First-principles data

- RhRu (P3̄m1): r²SCAN V/N 14 Å^3/atom
- K₃O₁₄V₅ (P31m): r²SCAN V/N 15 Å^3/atom; vs measured: volume 14.72 Å³/atom (100 K, diffraction)
- (001)-oriented parkerite-type Bi₂Rh₃S₂ surface: r²SCAN electron work function 4.6 eV
- ordered Mg₀.₆Hg₀.₄Se (Cmc2₁): r²SCAN r2SCAN electronic dielectric constant 5.85
- ordered Mg₀.₂₅Hg₀.₇₅Te (P4̄3m), interstitial copper atom: r²SCAN+rVV10 (remark: may include the filling of a band) binding energy for single-Cu insertion -1.40 eV
- Sc2RuSi2 (C2/m), (20-1) surface: r²SCAN E_surf 1.3 J/m^2
- NaGaTe2 (I-42d): r²SCAN+rVV10 donor level depth EC − ED (hydrogenic model) 40.5 meV, effective donor Bohr radius aD 19.1 Å, static dielectric constant for point-charge screening 9.3
- (101̄)-oriented MoS₃Ti surface (P2₁/m): r²SCAN electron work function 4.7 eV
- tetragonal BFe₃ (I4̄): r²SCAN enthalpy of formation -0.1 eV/atom
- AsTeSe4 (C2/m), (100) surface: r²SCAN+D4 electron work function 5.5 eV
- SrAg9Ga2 (I41/amd): r²SCAN mass density 8.62 g cm⁻³, formation energy with respect to competing phases 44 meV atom⁻¹, cohesive energy per atom 2.88 eV/atom, total density of states (TDOS) at EF 0.33 per eV per atom
- Mg₃MoO₆ (R3): derived from a search for surface states (r²SCAN) (remark: a learned potential puts a cut that couldn't be used 0.43 J/m² lower) surface-to-bulk band gap ratio (semilocal DFT) 53 %
- LiO₂Ta (P6₃/mmc): r²SCAN+rVV10 shear modulus μ 124 GPa, Young's modulus E 303 GPa
- perovskite-type BLaRh₃: r²SCAN (remark: the magnetic order is undecided) magnetic moment 0.1 Bohr magnetons per atom
- BaY2CoO5 (Pnma): r²SCAN+U mass density 6.06 g cm⁻³, formation energy with respect to competing phases -2 meV atom⁻¹
- W7Mo24Cr (Fm-3m), (111) surface, no spin: r²SCAN E_surf 3.3 J/m^2
- (001)-oriented Bi₂FeO₆ surface (P4₂/mnm): r²SCAN E_surf 0.4 J/m^2
- RuSc₂Zn₃ (R3̄m): r²SCAN shear modulus μ 56 GPa, Young's modulus E 145 GPa
- BaO₄Pb₃ (P6̄2c): r²SCAN K0 32 GPa
- InK₂Pt (P4/nmm): r²SCAN enthalpy of formation -0.3 eV/atom
- (101̄0)-oriented C₃GaTa₄ surface (P6₃/mmc): r²SCAN electron work function 3.7 eV
- Ba4CaMnSi8B4O28 (Fmm2), (010) surface: r²SCAN (remark: perhaps lowered by a distortion) E_surf 1.3 J/m^2
- CuPdSc₂ (P4/mmm): r²SCAN K0 108 GPa
- Br₁₂NiSc₇ (R3̄): HSE calculated direct band gap 1.08 eV
- B₂Os₅TaZr₂ (P4/mbm): r²SCAN degree of elongation of the equilibrium particle shape 1, flatness of the minimum-surface-energy crystal shape 1.01, Wulff area fraction of the main facet family 43 %, weighted surface energy γ̄ (Wulff shape) 3.15 J/m^2, formation energy of a 5 nm nanoparticle -0.280 eV/atom, sphericity of the Wulff shape 0.97
- CuInSe₄Zn₂ (I4̄2m): r²SCAN V/N 24 Å^3/atom
- (101̄1)-oriented Au₁₂Ca₂Pd₅ surface (R3̄m): RPBE RPBE adsorption energy of H -0.15 eV
- (201)-oriented LaSb₂ surface (Cmce): r²SCAN+rVV10 (remark: perhaps lowered by a distortion) E_surf 0.8 J/m^2
- As₄BeGe₂Zn (I4̄2m): HSE V/N 21 Å^3/atom
- perovskite CdCsF₃: HSE calculated bandgap 5.4 eV
- O₁₀Sn₄Ti (P4̄2₁m): HSE magnetic moment 0.0 Bohr magnetons per atom
- Ca₃Ge₄Pd₄ (Immm): r²SCAN magnetic moment 0.0 Bohr magnetons per atom